Calculated properties

Crystal; Symmetry; Case; Theory; Remark; Result; experiment
CuAg₂SbTe₄; I4̄2m; under uniaxial strain of +2% in the [100] direction; HSE06; -; "energy relative to the unstrained cell 1.031 meV/atom; uniaxial stress, positive in tension 0.535 GPa"; -
ordered In₀.₅Ga₀.₅S; P2₁/m; -; LDA; -; formation energy -0.53 eV/atom; -
CaSrNI; P3̄m1; -; PBEsol; -; "long-wavelength refractive index (mean over directions) 2.413; birefringence (extraordinary less ordinary index) 0.011"; -
Ir-Pd-Cu-Ga compound IrPdCuGa; F4̄3m; under 10 GPa pressure; HSE12s; -; lowest optical phonon at the zone centre (negative if imaginary) 171.7 cm⁻¹; -
Ca-Mg-Sn compound CaMgSn; P6₃mc; -; PBEsol; -; volume 25.9 Å³/atom; CaMgSn (Pnma): volume = 26.68 Å³/atom (diffraction)
HfIrPtNi; Pmmm; on the lattice of TiIrPtNi; HSE06; -; computed band gap 0.00 eV; -
Nb-Ru-Co compound Nb₂Ru₃Co; R3̄m; -; MACE-MPA-0 (machine-learned potential); -; "shear modulus (Hill average) 51.74 GPa; Young's modulus (Hill average) 144.6 GPa; elastic constant C11 325.4 GPa; elastic constant C12 217.3 GPa; elastic constant C13 181.7 GPa; elastic constant C33 306.8 GPa"; -
Zr3Sc3Ru2Pd4; I4/mmm; -1.6% biaxial strain in the (110) plane; HSE06; -; computed band gap 0.00 eV; -
Mg-Hf-Zn-Ga compound MgHfZnGa; Pmmm; -; HISS; without LO-TO splitting; highest zone-center phonon frequency 304 cm-1; -
BaPtO3; Cmcm; -; PET-OMAD-S (machine-learned potential); -; "shear modulus (Hill average) 59.49 GPa; Young's modulus (Hill average) 157.6 GPa; Poisson's ratio (Hill average) 0.325; longitudinal speed of sound in a polycrystal 4.953 km/s; transverse speed of sound in a polycrystal 2.522 km/s; elastic Debye temperature 353.3 K"; -
ZrVSi (zirconium vanadium silicide); P4/nmm; -; PBEsol; -; computed band gap 0.00 eV; -
CaMg2Al2Se6; P1; -; r2SCAN; -; mean electron effective mass 0.33 m_e; -
InAs (indium arsenide); I4/m; -; PBEsol; -; formation energy 0.08 eV/atom; InAs (F-43m): formation enthalpy = -58.6 kJ/mol (298 K)
ZrRuSe (zirconium ruthenium selenide); F4̄3m; -; r2SCAN; doubtful: the gap is so narrow that the bands may be crossed or inverted; computed smallest direct gap 0.199 eV; -
ReNbSSe₃; P3m1; -; HSE06+D3(BJ); doubtful: the cells may be in different spin or electronic states, so their differences needn't come from the stated change; density of states within about 0.2 eV of the Fermi level 0.380 states/eV per atom; -
Pt₃S₂Se₄; P3̄m1; -; LDA (VWN); -; density of states within about 0.2 eV of the Fermi level 0.114 states/eV per atom; -